When BiCuK$_2$F$_6$ in P4/mmm, no. 123 is calculated with PET-MAD-S 1.6 (machine-learned potential) (remark: without LO-TO splitting), the highest zone-center phonon is 367 cm-1. We ran MACE-MPA-0 (machine-learned potential) on NbTaN$_2$ in P$\bar{6}$, no. 174 (remark: without LO-TO splitting) and found that its highest zone-center phonon is 550 cm-1. We ran PBE on Cd$_2$RbKF$_6$ in Fm$\bar{3}$m, no. 225 (remark: doubtful; without LO-TO splitting) and found that its highest zone-center phonon is 474 cm-1. When HgCdTe$_2$ in P$\bar{4}$m2, no. 115 (under biaxial strain of +1% in the (100) plane) is calculated with SevenNet-0+D3(BJ) (machine-learned potential) (remark: without LO-TO splitting), the highest zone-center phonon is 144 cm-1. When ZnCu$_3$O$_4$ in Pmm2, no. 25 is calculated with SevenNet-l3i5 (machine-learned potential) (remark: without LO-TO splitting), the highest zone-center phonon is 533 cm-1. We ran PET-MAD-S 1.6+D3(BJ) (machine-learned potential) on WCrS2Se2 in P3m1 (-1% biaxial strain in the (0001) plane) (remark: without LO-TO splitting) and found that its highest zone-center phonon is 457 cm-1. We ran Stillinger-Weber (force field) on CdHg4S5 in I-4m2 (remark: without LO-TO splitting) and found that its highest zone-center phonon is 365 cm-1. We ran PBE+D3(BJ) on HgPbSeTe in P6$_3$mc, no. 186 (+2.4% (0001) biaxial strain, out-of-plane dimension fixed) (remark: without LO-TO splitting) and found that its highest zone-center phonon is 156 cm-1. When a sheet of In$_2$SeS is calculated with LDA (remark: without LO-TO splitting), the highest zone-center phonon is 286 cm-1. When HfSi$_5$Ge$_6$ in C2, no. 5 is calculated with r2SCAN (remark: without LO-TO splitting), the highest zone-center phonon is 395 cm-1. When ZnCdS$_2$ in P$\bar{4}$m2, no. 115 is calculated with LDA (remark: without LO-TO splitting), the highest zone-center phonon is 317 cm-1. We ran PBEsol on VTaSe$_5$ in Pm, no. 6 (remark: without LO-TO splitting) and found that its highest zone-center phonon is 336 cm-1. When zirconium mononitride in P6$_3$/mmc, no. 194 (under biaxial strain of -1.5% in the (11$\bar{2}$0) plane) is calculated with PBEsol (remark: without LO-TO splitting), the highest zone-center phonon is 672 cm-1. We ran SevenNet-l3i5 (machine-learned potential) on SrPbTi2O6 in Fm-3m (remark: without LO-TO splitting) and found that its highest zone-center phonon is 790 cm-1. When Sn$_2$Cu$_3$Ag$_3$ in Pm, no. 6 is calculated with PET-OMAD-S (machine-learned potential) (remark: without LO-TO splitting), the highest zone-center phonon is 191 cm-1. When WHfS$_8$ in P422, no. 89 is calculated with MACE-MPA-0 (machine-learned potential) (remark: without LO-TO splitting), the highest zone-center phonon is 300 cm-1. We ran PET-OMAD-S (machine-learned potential) on Ga2NP in P3m1 (on the lattice of Al2NP) (remark: without LO-TO splitting) and found that its highest zone-center phonon is 572 cm-1. We ran SevenNet-0 (machine-learned potential) on LuScLa$_2$O$_6$ in Pm, no. 6 (remark: without LO-TO splitting) and found that its highest zone-center phonon is 565 cm-1. We ran CHGNet 0.3.0 (machine-learned potential) on a sheet of InBiSe$_3$ (in-plane ε$_{xx}$ = ε$_{yy}$ = +1.6%) (remark: without LO-TO splitting) and found that its highest zone-center phonon is 137 cm-1. We ran SevenNet-l3i5 (machine-learned potential) on VHfSiGe in Pmm2, no. 25 (remark: doubtful: it relaxed to a cell whose proportions differ from the given one's by over 8%; without LO-TO splitting) and found that its highest zone-center phonon is 385 cm-1. When Al$_2$ScBiO$_6$ in I$\bar{4}$2m, no. 121 is calculated with SevenNet-l3i5+D3(BJ) (machine-learned potential) (remark: without LO-TO splitting), the highest zone-center phonon is 755 cm-1. We ran SevenNet-0 (machine-learned potential) on CuGd$_2$S$_4$ in I4/mmm, no. 139 (remark: without LO-TO splitting) and found that its highest zone-center phonon is 438 cm-1. We ran PBEsol on alpha-boron in R$\bar{3}$m, no. 166 (remark: without LO-TO splitting) and found that its highest zone-center phonon is 1183 cm-1. When B2 rhodium aluminide (pressure: 6 GPa) is calculated with r2SCAN (remark: without LO-TO splitting), the highest zone-center phonon is 308 cm-1. In the lab, PbI2 (P-3m1) shows a highest zone-centre phonon of 93.97 cm⁻¹ (film, Raman spectroscopy). When 12R-PbI2 in R-3m is calculated with optB88-vdW (remark: without LO-TO splitting), the highest zone-center phonon is 126 cm-1. When chromium(III) borate in R$\bar{3}$c, no. 167 is calculated with r2SCAN (remark: without LO-TO splitting), the highest zone-center phonon is 1247 cm-1. When hafnium titanate in I$\bar{4}$m2, no. 119 (pressure: 10 GPa) is calculated with vdW-DF-cx (remark: without LO-TO splitting), the highest zone-center phonon is 730 cm-1. When K2TeCl6 (phase not stated) is measured, the highest zone-centre phonon is 301 cm⁻¹ (Raman-active A1g Te-Cl stretch, IR and Raman). We ran LDA on cubic K2TeCl6 in Fm-3m (remark: without LO-TO splitting) and found that its highest zone-center phonon is 305 cm-1. We ran PBEsol on a sheet of ZnSnTe$_2$ (in-plane ε$_{xx}$ = ε$_{yy}$ = -1.5%) (remark: without LO-TO splitting) and found that its highest zone-center phonon is 220 cm-1. When Sc2AlN3 in I4/mmm (-1.2% biaxial strain in the (110) plane) is calculated with PBE (remark: without LO-TO splitting), the highest zone-center phonon is 721 cm-1. We ran SevenNet-0+D3(BJ) (machine-learned potential) on YNaOS in Pmm2, no. 25 (remark: without LO-TO splitting) and found that its highest zone-center phonon is 445 cm-1. When Li$_4$Cl$_3$Br in Cmmm, no. 65 (-1% [100] uniaxial strain) is calculated with PET-OMAD-S (machine-learned potential) (remark: without LO-TO splitting), the highest zone-center phonon is 413 cm-1.